| Crystal | Symmetry | Functional | Result | expt. |
|---|---|---|---|---|
| AsAuCa2 | Fm-3m | r2SCAN | shear modulus (VRH average) 33.25 GPa; Young's modulus (Voigt–Reuss–Hill average) 83.27 GPa; stiffness matrix element C11 127.9 GPa; stiffness matrix element C12 20.13 GPa; stiffness matrix element C44 23.81 GPa | - |
| AgBr5INa2Y | P1 | MACE-MPA-0 (machine-learned potential) | shear modulus (VRH average) 4.47 GPa; Young's modulus (Voigt–Reuss–Hill average) 11.83 GPa; highest zone-center phonon frequency of the computed cell 189.2 1/cm; polycrystalline Poisson's ratio ν (Hill average) 0.324; longitudinal acoustic velocity (polycrystalline average) 2.165 km s⁻¹; transverse wave speed c_T in a polycrystalline solid 1.106 km s⁻¹ | - |
| Hg4S5Zn | R3m | PBEsol | shear modulus (VRH average) 17.41 GPa; Young's modulus (Voigt–Reuss–Hill average) 47.80 GPa; stiffness matrix element C11 87.09 GPa; stiffness matrix element C12 47.64 GPa; stiffness matrix element C13 47.11 GPa; stiffness matrix element C33 105.7 GPa | - |
| BaAuCuGe2 | I-4m2 | PET-OMat-S (machine-learned potential) | shear modulus (VRH average) 16.00 GPa; Young's modulus (Voigt–Reuss–Hill average) 44.24 GPa; stiffness matrix element C11 107.5 GPa; stiffness matrix element C12 29.58 GPa; stiffness matrix element C13 50.64 GPa; stiffness matrix element C33 86.30 GPa | - |
| AgInTe2 | P-4m2 | PBEsol | shear modulus (VRH average) 13.84 GPa; Young's modulus (Voigt–Reuss–Hill average) 37.65 GPa; relative energy vs. the I-42d polymorph 9.51 meV/atom; polycrystalline Poisson's ratio ν (Hill average) 0.360; longitudinal acoustic velocity (polycrystalline average) 3.244 km s⁻¹; transverse wave speed c_T in a polycrystalline solid 1.518 km s⁻¹ | AgInTe2 (diamond-like, I-42d): longitudinal speed of sound 3.159 km/s (ceramic, ultrasonic resonance interference), transverse speed of sound 1.516 km/s (ceramic, ultrasonic resonance interference) |
| Ba4SSe3 | P4/mmm | PET-OMat-S (machine-learned potential) | shear modulus (VRH average) 21.46 GPa; Young's modulus (Voigt–Reuss–Hill average) 53.80 GPa; stiffness matrix element C11 63.30 GPa; stiffness matrix element C12 31.55 GPa; stiffness matrix element C13 14.14 GPa; stiffness matrix element C33 80.95 GPa | - |
| Ir7Nb | Fm-3m | MACE-MPA-0 (machine-learned potential) | shear modulus (VRH average) 197.7 GPa; Young's modulus (Voigt–Reuss–Hill average) 508.1 GPa; stiffness matrix element C11 613.7 GPa; stiffness matrix element C12 284.7 GPa; stiffness matrix element C44 223.5 GPa; polycrystalline Poisson's ratio ν (Hill average) 0.285 | - |
| RbBe2F5 | C2 | PET-MAD-S 1.6+D3(BJ) (machine-learned potential) | shear modulus (VRH average) 16.92 GPa; Young's modulus (Voigt–Reuss–Hill average) 41.09 GPa; polycrystalline Poisson's ratio ν (Hill average) 0.214; longitudinal acoustic velocity (polycrystalline average) 3.911 km s⁻¹; transverse wave speed c_T in a polycrystalline solid 2.359 km s⁻¹; θ_D from the mean sound velocity 325.7 K | - |
| AsAuCu2Te4 | I-42m | PET-OMat-S (machine-learned potential) | shear modulus (VRH average) 14.48 GPa; Young's modulus (Voigt–Reuss–Hill average) 39.68 GPa; stiffness matrix element C11 65.57 GPa; stiffness matrix element C12 46.69 GPa; stiffness matrix element C13 43.79 GPa; stiffness matrix element C33 60.76 GPa | - |
| CHf2N3Zr2 | Pmmm | PET-OMAD-S (machine-learned potential) | shear modulus (VRH average) 152.0 GPa; Young's modulus (Voigt–Reuss–Hill average) 376.5 GPa; polycrystalline Poisson's ratio ν (Hill average) 0.239; longitudinal acoustic velocity (polycrystalline average) 6.510 km s⁻¹; transverse wave speed c_T in a polycrystalline solid 3.814 km s⁻¹; θ_D from the mean sound velocity 553.1 K | - |
| OTeZr | P4/nmm | PET-OMAD-S (machine-learned potential) | shear modulus (VRH average) 25.27 GPa; Young's modulus (Voigt–Reuss–Hill average) 65.09 GPa; stiffness matrix element C11 190.0 GPa; stiffness matrix element C12 71.67 GPa; stiffness matrix element C13 16.48 GPa; stiffness matrix element C33 35.58 GPa | - |
| As3Au4Ba2Ca2P | Cm | PET-OMAD-S (machine-learned potential) | shear modulus (VRH average) 35.33 GPa; Young's modulus (Voigt–Reuss–Hill average) 89.62 GPa; highest zone-center phonon frequency of the computed cell 265.6 1/cm; excess enthalpy over a mechanical mixture of P-3m1 BaCaAu2As2 and P-3m1 BaCaAu2P2 2.552 meV/atom; polycrystalline Poisson's ratio ν (Hill average) 0.268; longitudinal acoustic velocity (polycrystalline average) 3.694 km s⁻¹ | - |